DFT results

compound & space group & system & theory & result & observed \\
\hline
KAgSe & P63/mmc & - & r2SCAN & atomic volume 27.3 Å3/atom & KAgSe (P4/nmm): volume 25.84 Å³/atom (diffraction) \\
GeMoRu & Pnma & - & r2SCAN & E_form -0.08 eV atom⁻¹ & - \\
Fe2RaS4 & I422 & - & r2SCAN & E_form -1.15 eV atom⁻¹ & - \\
BaAc2O4 & I-42d & - & HSE06 & atomic volume 17.5 Å3/atom & - \\
BeCTi3 & Pm-3m & - & r2SCAN & shear modulus 120 GPa; Young's modulus 288 GPa & - \\
O5PdZr2 & Cmmm & - & r2SCAN & E_form -2.78 eV atom⁻¹ & - \\
LuTaO4 (lutetium tantalate) & I41/a & - & PBE & atomic volume 12.2 Å3/atom & LuTaO4 (P2/c): volume 11.92 Å³/atom (diffraction) \\
HK2O9P3 & P1 & - & r2SCAN & clamped-ion permittivity ε_∞ computed with the r2SCAN functional 2.05 & - \\
LiCrO2 (lithium chromium oxide) & R3m & - & r²SCAN+rVV10 & atomic volume 8.7 Å3/atom & LiCrO2 (R-3m): volume 8.76 Å³/atom (diffraction) \\
AgAuF4 (silver tetrafluoroaurate) & I4/mcm & - & rev-vdW-DF2 & volumetric mass density 7.02 g/cm³; ΔE vs. competing phases -69 meV atom⁻¹ & - \\
Cr4GeS8 & F-43m & - & r2SCAN & net magnetization 0.00 μB/atom & - \\
CeNPSn & R-3m & - & r²SCAN+rVV10 & E_form -1.06 eV atom⁻¹ & - \\
Na3VO4 & Pmn21 & start: r²SCAN & GW (G₀W₀@r²SCAN) & calculated VBM–CBM gap 6.95 eV & - \\
S4Sn2Th & I-42d & - & HSE06 & calculated smallest direct gap 1.85 eV & - \\
rhombohedral BiAlO3 & R3c & - & r²SCAN+rVV10 & bulk modulus B 144 GPa & - \\
Ag3Cl2 & F-43m & - & HSE06 & calculated VBM–CBM gap 2.81 eV & - \\
Ba2N2Th & P-3m1 & - & vdW-DF-cx & E_form -1.07 eV atom⁻¹ & - \\
TaVNi2B6 & Amm2 & - & r2SCAN & atomic volume 8.3 Å3/atom & - \\
La3Pu2Sb3 & P63/mcm & - & PBE & volumetric mass density 8.35 g/cm³; ΔE vs. competing phases 89 meV atom⁻¹; crystal binding energy relative to isolated atoms 4.30 eV atom⁻¹; N(E_F) 1.51 per eV per atom & - \\
Li2GeO3 (lithium metagermanate) & Imm2 & - & a learned potential, on a structure that the potential relaxed and DFT didn't & V_MLIP (MLIP-relaxed geometry, not DFT-relaxed) 10.29 Å3/atom; ΔE_f with both energy and relaxation from an ML potential instead of DFT -2.228 eV atom⁻¹; energy relative to competing phases from a machine-learning potential, on a geometry optimized with the potential but not with DFT 49 meV atom⁻¹ & Li2GeO3 (Cmc21): volume 10.66 Å³/atom (diffraction) \\
CaO2 & P212121 & - & r2SCAN & volumetric mass density 3.23 g/cm³; ΔE vs. competing phases 7 meV atom⁻¹; crystal binding energy relative to isolated atoms 4.74 eV atom⁻¹ & CaO2 (I4/mmm): density 3.23 g/cm³ \\
Fe3Ti2Zr & P63/mmc & - & r2SCAN & E_form 0.04 eV atom⁻¹ & - \\
cubic BaFeO3 & Pm-3m & - & r²SCAN+U+rVV10 & E_form -2.20 eV atom⁻¹ & - \\
BaS3Sn & Pnma & - & r²SCAN+rVV10 & volumetric mass density 4.79 g/cm³; ΔE vs. competing phases -18 meV atom⁻¹; crystal binding energy relative to isolated atoms 4.36 eV atom⁻¹ & BaS3Sn (monoclinic): density 4.14 g/cm³ (experimental) \\
GeSbTe & P3m1 & - & HSE06 & calculated smallest direct gap 0.68 eV & - \\
BeLu2O5Sr & I4/mcm & - & r2SCAN & atomic volume 11.2 Å3/atom & - \\
ThNBr & P4/nmm & - & optB86b-vdW & volumetric mass density 8.57 g/cm³; ΔE vs. competing phases -310 meV atom⁻¹ & - \\
LaCrSb3 (lanthanum chromium triantimonide) & Pbcm & - & r²SCAN+rVV10 & E_form -0.66 eV atom⁻¹ & - \\
CuO7V3 & C2 & - & PBE & net magnetization 0.18 μB/atom & - \\
LaNaO6Tc2 & Pmn21 & - & r2SCAN & volumetric mass density 6.32 g/cm³; ΔE vs. competing phases -33 meV atom⁻¹; crystal binding energy relative to isolated atoms 5.76 eV atom⁻¹ & - \\
CoFe3 & P4/mmm & - & r2SCAN & atomic volume 11.5 Å3/atom & - \\
BiCoO6Ra2 & C2/m & - & r²SCAN+U & E_form -1.91 eV atom⁻¹ & - \\